First-principles data

Compound; Space group; Case; Theory; Remark; Result; expt.
GeSi₅; P3m1, trigonal; +2.25% biaxial strain parallel to (0001), zero out-of-plane strain; optB88-vdW; -; lowest ω_opt(Γ) (< 0 if imaginary) 88.17 cm^-1; -
ordered Sn₀.₅Si₀.₅O₂; P2₁, monoclinic; -; DFT (LDA); doubtful: it includes the strain energy of another functional's geometry; enthalpy of formation -2.28 eV atom⁻¹; -
ordered SnS₀.₂₅Se₀.₇₅; Pmmm, orthorhombic; -; r2SCAN+rVV10; -; V/N 26.2 Å3/atom; -
YPtSn; F-43m, cubic; -; PET-OMat-S (machine-learned potential); -; lowest ω_opt(Γ) (< 0 if imaginary) 87.12 cm^-1; -
VSSe; P-6m2, hexagonal; cell parameters taken from NbSSe; DFT (LDA); -; "N(E) within ~0.2 eV of EF 0.846 states/eV per atom; spin polarisation near the Fermi level -28.75 %; maximum atom-resolved spin moment 0.621 μB"; -
CaHgSn₂; P4/mmm, tetragonal; -; PET-OMat-S (machine-learned potential); -; "shear modulus (VRH average) 14.94 GPa; E_VRH 39.93 GPa; C11 60.54 GPa; C12 40.29 GPa; C13 25.02 GPa; C33 65.19 GPa"; -
In₃N₂Sb; Imm2, orthorhombic; -; DFT-PBEsol; doubtful; N(E) within ~0.2 eV of EF 0.177 states/eV per atom; -
Zn₃InAlO₆; R3m, rhombohedral; under uniaxial strain of +1% in the [0001] direction; PET-MAD-S 1.6 (machine-learned potential); -; "E_strain 0.752 meV/atom; tension-positive uniaxial stress 2.101 GPa"; -
BaHg₂Si₂Se₇; Pc, monoclinic; (001) plane strained biaxially by +2%; DFT-PBEsol; -; effective mass of electrons 0.31 m_e; -
zincblende SiC; -; -; DFT-PBE; -; "shear modulus (VRH average) 186.2 GPa; E_VRH 432.4 GPa; energy difference ΔE with respect to the R3m phase 0.50 meV/atom; ν (Hill average) 0.161; Vickers hardness (empirical model) 28.11 GPa"; shear modulus 168 GPa (β, single crystal, unrelaxed, resolved on {111}<110> slip system, from measured elastic constants), Young's modulus 440 GPa (3C), Poisson's ratio 0.2 (chemical vapour deposited), microindentation hardness 25.5 GPa (β)
Zr4C3N; Pm-3m; -; DFT-PBEsol; -; "calculated density 6.883 g/cm³; mean distance to the closest neighbouring atom 2.322 Å; a-axis length 4.643 Å; mean bond length between the Zr site and its 6 nearest neighbours 2.322 Å"; -
Li2BiGaO4; P-3m1; -; mBJ; -; effective mass of electrons 0.43 m_e; -
CuSe; P4₂/mmc, tetragonal; -; SevenNet-0 (machine-learned potential); -; enthalpy of formation -0.05 eV atom⁻¹; CuSe (hexagonal, P63/mmc): formation enthalpy -40 kJ/mol
Mn₂FeNi; P2/m, monoclinic; (001) plane strained biaxially by +0.8%; DFT-PBE; doubtful; magnetic moment 0.51 μB/atom; -
ordered Ge₁.₅Si₁.₅N₄; P-6, hexagonal; under uniaxial strain of +1% in the [0001] direction; HSE06@PBE; -; calculated band gap 4.66 eV; -
9R-ZnS; -; -; Stillinger-Weber (force field); -; "shear modulus (VRH average) 22.30 GPa; E_VRH 61.21 GPa; C11 111.5 GPa; C12 65.27 GPa; C13 63.49 GPa; C33 111.8 GPa"; "ZnS (F-43m): shear modulus 30.9 GPa (isotropic average of measured elastic constants); ZnS (phase not stated): Young's modulus 74.5 GPa (CVD)"
ordered Mg₀.₇₅Zn₀.₂₅Se; C2/m, monoclinic; -; MACE-MPA-0 (machine-learned potential); -; lowest ω_opt(Γ) (< 0 if imaginary) 59.59 cm^-1; -
Ti; Fm-3m; -1.5% biaxial strain in the (110) plane; LAK; -; "N(E) within ~0.2 eV of EF 1.404 states/eV per atom; ⟨vF⟩ 3.607 10⁵ m/s"; -
Mg₄HfSnO₈; P2/m, monoclinic; -; DFT (r2SCAN); -; enthalpy of formation -2.92 eV atom⁻¹; -
AlGa₂Sb₃; Imm2, orthorhombic; under an applied pressure of 8 GPa; PET-OMat-S (machine-learned potential); -; B0 81 GPa; -
CdHgZn₂S₄; Cm, monoclinic; (010) plane strained biaxially by -3.6%; PET-OMat-S+D3(BJ) (machine-learned potential); -; V/N 21.7 Å3/atom; -
B3 AgBr; -; -; HSE06@PBE; -; calculated Eg (direct) 2.414 eV; AgBr (phase not stated): smallest direct gap 4.44 eV (4.2 K, exciton peak plus binding energy, optical absorption)
ZnAlC; F-43m, cubic; -; PBE+D3; -; "N(EF) 0.537 states/eV per atom; ⟨vF⟩ 7.139 10⁵ m/s"; -
BaSrHgAs₂; P3m1, trigonal; -; PET-MAD-S 1.6 (machine-learned potential); -; enthalpy of formation -0.95 eV atom⁻¹; -